Computed values

1. CeCo2Ge2 (I4/mmm): LDA (VWN) (remark: doubtful) density of electronic states g(E) within roughly 0.2 eV on either side of the Fermi level 1.586 states/eV per atom
2. ordered Ge0.7Si0.3 (R3m), -3% strain along [11-20], no Poisson relaxation: GGA-PBEsol (remark: doubtful: the gap is so narrow that the bands may be crossed or inverted) calculated direct band gap 0.320 eV
3. HfTi3O8 (C2/m), +3.6% biaxial strain in the (001) plane: PET-OMat-S (machine-learned potential) strain-induced change in total energy 27.61 meV atom⁻¹, avg. in-plane stress (+ = tension) 10.97 GPa
4. O2V(B) (C2/m), using the TiO2 cell parameters: GGA-PBEsol calculated bandgap 0.00 eV [experiment: VO2 (C2/m): band gap = 0.6 eV (give or take 0.1, in a phase that strain holds, at an unstated temperature, by infrared spectroscopy and ellipsometry, on a twinned crystal)]
5. CoNi3Si8 (C2/m), +2% uniaxial strain along [010]: DFT-LDA a 12.47 angstrom, cell parameter along the b axis 3.848 angstrom, lattice parameter c 6.468 angstrom, mass density 5.010 g cm⁻³, avg. NN distance rNN 2.291 angstrom, shortest Si–neighbor distance in the first coordination shell 2.276 angstrom
6. Ti2CN (Cm): GGA-PBE density of electronic states g(E) within roughly 0.4 eV on either side of the Fermi level 0.314 states/eV per atom
7. O4TaV (P-4m2), using the ScTaO4 cell parameters: GGA-PBE (remark: doubtful) maximum local spin moment 1.532 Bohr magnetons
8. O6Sr2TiZr (Amm2), initial space group Amm2: r²SCAN (remark: without LO-TO splitting) highest-frequency Γ mode without LO–TO splitting 775 cm^-1
9. hexagonal La2O3, -0.75% [1-100] uniaxial strain: GGA-PBEsol mean transverse strain ε_trans 0.329 %
10. F4GaTl (I-4m2): GGA-PBEsol me* 0.55 m0
11. KNbCl6 (F-43m): PBE+D3(BJ) formation energy per atom -1.57 eV/atom
12. β-CK2O3: GGA-PBE formation energy per atom -1.80 eV/atom [experiment: CK2O3 (P21/c): formation enthalpy = -1151 kJ/mol (298 K)]
13. AlB5P6 (Amm2): PBE+D3(BJ) atomic volume 16.3 Å^3/atom
14. ZrTiSi2O8 (P321), P321 order with 100% unlike pairs: MACE-MPA-0 (machine-learned potential) E − E(P3 ordering) -0.350 meV atom⁻¹
15. CdMg6O8Zn (P2/m), (010) biaxial strain, ε = +1.5%: GGA-PBEsol strain-induced change in total energy 4.174 meV atom⁻¹, avg. in-plane stress (+ = tension) 4.838 GPa
16. SnSSe (P3m1): rSCAN calculated bandgap 0.79 eV [experiment: SnSSe (alloy, P-3m1): band gap = 1.59 eV (nanostructure, diffuse reflectance)]